DFT results

Crystal & Space group & Case & Theory & Remark & Result & experiment \\
\hline
GaAl4N2P3 & I-4m2 & -0.5% uniaxial strain along [001] & TM & - & average volume per atom 15.5 Å^3/atom & - \\
tetragonal AuCu₂GaS₄ (gold copper gallium sulfide) & I4̄2m & biaxial ε∥ = -2%, (001) plane & HSE06 & - & near-Fermi-level density of states (DOS, window half-width ≈ 0.2 eV) 0.512 states/eV per atom & - \\
B1 ZnTe & - & - & GGA-PBEsol & - & compression modulus 65 GPa & ZnTe (F-43m): bulk modulus = 50.9 GPa \\
triclinic Rb₂TeSeS₄ & P1 & uniaxially strained by -1.2% along [001] & HSE03+SOC & - & computed bandgap 1.83 eV & - \\
Ti8CoPd3 & P4/mmm & +3% biaxial strain in the (110) plane, other dimensions held & MACE-MPA-0 (machine-learned potential) & - & E(ε) − E(0) 27.12 meV per atom; mean biaxial stress (tension positive) 8.361 GPa & - \\
chalcopyrite CuInS₂ & I4̄2d & pressurized to 3 GPa & EV93 & - & computed smallest direct gap 0.663 eV & CuInS2 (I-42d) at ambient pressure: band gap = 1.5 eV (optical absorption and thermoreflectance) \\
rhombohedral intermetallic Y₃Co₇Cu₂ & R3̄m & - & r²SCAN & - & E_form -0.14 eV/atom & - \\
hexagonal WS₂ (tungsten sulfide) & P6̄m2 & - & mTASK & doubtful & electron band mass 0.40 m₀ & - \\
Mg4ZnSe5 & R3m & - & PET-OMAD-S (machine-learned potential) & without LO-TO splitting & highest-frequency Γ mode without LO–TO splitting 323 cm-1 & - \\
Ta3WSi2C6 & P3m1 & - & BEEF-vdW & - & E_form 0.13 eV/atom & - \\
orthorhombic intermetallic In₅MnPt₆ & Immm & - & LDA & - & near-Fermi-level density of states (DOS, window half-width ≈ 0.4 eV) 0.442 states/eV per atom; spin polarization near EF -7.57 %; maximum site-projected spin moment 3.739 μB & - \\
tetragonal Pb₃SnS₄ (lead tin sulfide) & P4/mmm & chemically ordered, Pm3̄m & WC & doubtful: it includes the strain energy of another functional's geometry & total energy with respect to the Pmn21-ordered phase -9.098 meV per atom & - \\
tetragonal ZrVCu₂Si₄ (zirconium vanadium copper silicide) & P4mm & - & HSE12s & - & near-Fermi-level density of states (DOS, window half-width ≈ 0.2 eV) 0.150 states/eV per atom & - \\
triclinic Zr₄ZnCdC (zirconium zinc cadmium carbide) & P1̄ & - & HSE06 & - & average volume per atom 19.2 Å^3/atom & - \\
rhombohedral Mg₂MoInO₆ (magnesium molybdenum indium oxide) & R3 & biaxial ε∥ = -1%, (0001) plane & r²SCAN & - & average volume per atom 10.9 Å^3/atom & - \\
Pd5Au & P4/mmm & - & HSE03 & - & lowest zone-center optical phonon frequency (negative if imaginary) 59.89 cm-1 & - \\